{"compound": "CaAuAs", "space_group": "P63mc", "method": "PBEsol", "volume [Å3/atom]": 21.6}
{"compound": "AgHgSc2Au4Si4", "space_group": "Imm2", "method": "PBEsol", "bulk modulus K [GPa]": 113}
{"compound": "Sr2SiS4", "space_group": "P21/m", "method": "HSE06", "heat of formation [eV per atom]": -1.73}
{"compound": "Ga2AlPAs2", "space_group": "P3m1", "method": "PBEsol", "volume [Å3/atom]": 21.9}
{"compound": "Mg3CdSSeTe2", "space_group": "Cm", "system": "at 4 GPa", "method": "r²SCAN", "lowest zone-center optical phonon frequency (negative if imaginary) [cm^-1]": 49.37, "mean electronic dielectric constant ε∞": 5.079, "mean long-wavelength refractive index": 2.254}
{"compound": "Sr2Ru4Si2AsP", "space_group": "Amm2", "system": "-1% uniaxial strain along [010]", "method": "r2SCAN+D3(BJ)", "theoretical VBM–CBM gap [eV]": 0.00}
{"compound": "LuTaN2O", "space_group": "Pmc21", "method": "PBEsol", "theoretical minimum direct band gap [eV]": 1.913}
{"compound": "Au5Sn", "space_group": "C2/m", "method": "r²SCAN", "lowest zone-center optical phonon frequency (negative if imaginary) [cm^-1]": 30.04}
{"compound": "La2CdAl7", "space_group": "P4mm", "method": "r²SCAN", "resistivity ρ at 300 K [μΩ cm]": 36.3}
{"compound": "CoPtSe4", "space_group": "P2/m", "system": "+3% uniaxial strain along [010]", "method": "LDA", "density of states within about 0.2 eV of the Fermi energy [states/eV per atom]": 0.355}
{"compound": "Mg3ZnSTe3", "space_group": "R3m", "method": "HSE06", "theoretical minimum direct band gap [eV]": 2.469}
{"compound": "CdZn4S3Te2", "space_group": "R3m", "system": "at 4 GPa", "method": "HSE12s", "volume [Å3/atom]": 23.1}
{"compound": "TiHfSb", "space_group": "I4mm", "method": "PBEsol", "ρ × λ (directional average) [10⁻¹⁶ Ω m²]": 13.59, "ρλ perpendicular to the c-axis [10⁻¹⁶ Ω m²]": 18.72, "product of resistivity and electron mean free path along the c direction [10⁻¹⁶ Ω m²]": 8.779, "Poisson's ratio from the Hill-averaged bulk and shear moduli": 0.275, "longitudinal acoustic velocity (polycrystalline average) [km/s]": 4.622, "polycrystalline transverse sound velocity [km/s]": 2.574}
{"compound": "In2AlP2As", "space_group": "Cm", "method": "PBE0", "theoretical VBM–CBM gap [eV]": 2.33}
{"compound": "KIBr2", "space_group": "R-3m", "method": "MS1", "theoretical VBM–CBM gap [eV]": 2.31}
{"compound": "Cu3S2Se", "space_group": "R3m", "method": "SevenNet-0 (machine-learned potential)", "bulk modulus K [GPa]": 81}
{"compound": "Ga4AlAs3N2", "space_group": "C2", "system": "at 16 GPa", "method": "PBEsol", "remark": "without LO-TO splitting", "highest-frequency Γ mode without LO–TO splitting [cm^-1]": 718}
{"compound": "Na4Be4AsP3", "space_group": "I4mm", "system": "at 6 GPa", "method": "HSE06", "theoretical VBM–CBM gap [eV]": 2.19}
{"compound": "In2AlGaP2Sb2", "space_group": "Cm", "system": "-2.4% biaxial strain in the (010) plane", "method": "PBEsol", "volume [Å3/atom]": 26.0}
{"compound": "MgZn5S2Te4", "space_group": "P3m1", "method": "HSE06", "average electron effective mass [m_e]": 0.19}
{"compound": "Cd5HgS6", "space_group": "P3m1", "method": "r²SCAN", "remark": "without LO-TO splitting", "highest-frequency Γ mode without LO–TO splitting [cm^-1]": 294}
{"compound": "Cs2AgCl7", "space_group": "I4/mmm", "system": "+1.6% uniaxial strain along [001]", "method": "PBEsol", "energy relative to the unstrained structure [meV per atom]": 0.794, "uniaxial stress σ (positive in tension) [GPa]": 0.516}
{"compound": "Mn2Ge2STe3", "space_group": "R3m", "method": "MACE-MPA-0 (machine-learned potential)", "remark": "not the ground state", "bulk modulus K [GPa]": 47}
{"compound": "CuNi2Sn", "space_group": "P4/mmm", "method": "PET-OMat-S (machine-learned potential)", "volume [Å3/atom]": 13.3, "measured": "CuNi2Sn (Fm-3m): volume 13.05 Å³/atom (diffraction)"}